Calculations on ordered ZnAl0.5In1.5O4 (#166) with r²SCAN+D4 yield an average electronic part of the relative permittivity of 3.955, a mean long-wavelength refractive index of 1.989 and a birefringence (n_e − n_o) of -0.016.

Calculations on Cd2Sc3InO8 (#166) with r²SCAN+D3(BJ) yield a mean atomic volume of 13 Å3/atom.

Calculations on TiCdGa2 (#123) with r²SCAN (remark: without LO-TO splitting) yield a top zone-centre optical mode of 242 1/cm.

With PBEsol, we obtain for ordered Ti0.5Hf0.5Si (#26) (on the lattice of TiNbSi2) a λ_ep of 0.119 and an electronic mean free path at T = 300 K of 18.11 nm.

Calculations on ordered BeHg2Te0.5Se2.5 (#8) (-3% biaxial strain in the (001) plane) with PBEsol (remark: without LO-TO splitting) yield a top zone-centre optical mode of 527 1/cm.

With HISS+SOC, we obtain for Li2TlPO4 (#121) a calculated smallest valence-to-conduction band gap at the same k-point of 4.809 eV, an orientationally averaged effective hole mass (harmonic average) of 0.888 m_0, a stiffness matrix element C11 of 95.88 GPa, a stiffness matrix element C12 of 77.25 GPa, a stiffness matrix element C13 of 41.66 GPa and a stiffness matrix element C33 of 96.35 GPa.

With rVV10, we obtain for ordered Cd0.5Zn0.5I1.5Br0.5 (#1) (remark: without LO-TO splitting) a top zone-centre optical mode of 193 1/cm.

With PBEsol, we obtain for WP2 (#71) a calculated VBM–CBM gap of 0.0 eV. As measured, WP2 (Cmc21) has a band gap of 0 eV (a metal, no gap).

With PBEsol+U, we obtain for RbLiTiF6 (#149) a mean atomic volume of 16 Å3/atom.

With r²SCAN, we obtain for MgCuPtAl (F-43m) a λ_ep of 0.365 and an electronic mean free path at T = 300 K of 15.91 nm.

With LDA (VWN), we obtain for Zr2HfC2N (#164) a density of states N(E) averaged over approximately E_F ± 0.2 eV of 0.178 states/eV per atom.

Calculations on BiSbO4 (Cmc21) with PBEsol yield a Debye temperature (elastic) of 383.8 K.